Computed values

When FeCrAs2 (P-3m1) (biaxially strained by +1.5% in the (0001) plane) is calculated with DFT (PBE), the volume per atom is 15.3 Å3/atom.
We ran r2SCAN meta-GGA on HgCdTe2 (P3m1) (+1% uniaxial strain parallel to [11-20]) and found that its strain energy per atom is 0.412 meV per atom and its σ_uniaxial (tensile > 0) is 0.370 GPa.
When PbSi3C2Ge2 (Cmm2) is calculated with SevenNet-l3i5 (machine-learned potential) (remark: doubtful: it relaxed to a cell whose proportions differ from the given one's by over 8%), the volume per atom is 17.7 Å3/atom.
When Ga4PAs2Sb (Pm) is calculated with DFT (PBEsol), the bulk modulus is 67 GPa.
Experimentally, BN (zincblende, F-43m) at ambient pressure has a static permittivity of 7.1. We ran DFT-LDA on c-BN (at a pressure of 4.5 GPa) and found that its ε(0) is 6.7.
When 2H-Ag is calculated with GFN1-xTB (tight binding) (remark: without LO-TO splitting), the highest phonon wavenumber at q = 0 (without LO–TO splitting) is 163 cm^-1.
In the lab, unstrained HfO2 (P21/c) shows a highest zone-centre phonon of 773 cm⁻¹ (Raman scattering). When HfO2 (P42/nmc) (+2% uniaxial strain along [001], other dimensions held) is calculated with DFT (PBEsol) (remark: without LO-TO splitting), the highest phonon wavenumber at q = 0 (without LO–TO splitting) is 673 cm^-1.
When SnSiO4 (F-43m) is calculated with DFT (PBEsol), the lowest optical-branch frequency at the BZ center (negative for an imaginary mode) is -117.5 cm^-1.
We ran DFT (PBE) on AuSiAs (F-43m) and found that its heat of formation is 0.30 eV/atom.
We ran DFT (PBEsol) on NbTaC (P2/m) (biaxially strained by +1% in the (001) plane) and found that its longest C–neighbour distance in the first coordination sphere is 2.190 Å and its strain along the (001) plane normal is -0.729 %.
We ran DFT (PBEsol) on KCsGe2Br6 (Pm) (-3% [100] uniaxial strain, lateral dimensions fixed) and found that its electron effective mass m* is 0.50 mₑ.
We ran DFT (PBEsol) on MnFe2Co4Ni5 (Pmmm) (at 12 GPa) and found that its longest Ni–neighbour distance in the first coordination sphere is 2.431 Å and its relative volume variation is -4.996 %.
When AlSc2BiO6 (R3) (using the BiFe2AlO6 cell parameters) is calculated with r2SCAN meta-GGA, the ⟨d_NN⟩ is 1.953 Å and the mean first-shell distance at the Sc site is 2.047 Å.
When Ga3Al2P5 (R3m) is calculated with DFT (PBE), the electron effective mass m* is 0.38 mₑ.
When B2PAs (Pm) is calculated with DFT (PBEsol), the computed E_g^dir is 1.149 eV.
We ran r2SCAN meta-GGA on AlGa3P4 (P-4m2) and found that its computed E_g^dir is 1.914 eV.
When Cu2SrGe2 (I4/mmm) is measured, a = 4.28, c = 10.31 Å. We ran DFT (PBEsol) on Cu2SrGe2 (I4/mmm) and found that its volumetric mass density is 6.633 g/cm^3, its ⟨d_NN⟩ is 2.609 Å, its cell parameter a is 4.219 Å, its lattice parameter c is 10.12 Å and its ⟨d_NN⟩ (Sr site, 16-fold coordination) is 3.272 Å.
When CaFCl (P6_3/mmc) (ε_biax = +2% in the (11-20) plane, all other strains zero) is calculated with PET-OMAD-S (machine-learned potential), the strain energy per atom is 5.169 meV per atom and the mean in-plane normal stress in the tension-positive convention is 2.236 GPa.
Experimentally, PtTe2 (1T monolayer, P-3m1) has a band gap of 0.51 eV (monolayer, film, scanning tunneling spectroscopy). We ran r2SCAN+rVV10 on PtTe2 (P-3m1) (biaxially strained by +1% in the (10-10) plane) and found that its computed E_g is 0.00 eV.
When TaMo3C4 (Pm-3m) is calculated with r2SCAN meta-GGA, the heat of formation is -0.10 eV/atom.
When VTi2WO8 (Pmmm) (-1.5% uniaxial strain parallel to [100]) is calculated with DFT (PBEsol), the DOS within ~0.4 eV of E_F is 0.483 states/eV per atom, the near-E_F spin polarization is 47.41 % and the maximum spin magnetic moment on a single atom is 0.994 μ_B.
We ran PET-OMAD-S (machine-learned potential) on Zn6S3Te2Se (P31m) (remark: without LO-TO splitting) and found that its highest phonon wavenumber at q = 0 (without LO–TO splitting) is 300 cm^-1.
When zinc-blende AlN is calculated with DFT (PBE) (remark: doubtful: it includes the strain energy of another functional's geometry), the relative energy vs. the wurtzite polymorph is 22.49 meV per atom.
When VNaOF3 (C2/m) is calculated with r2SCAN meta-GGA, the maximum spin magnetic moment on a single atom is 1.080 μ_B.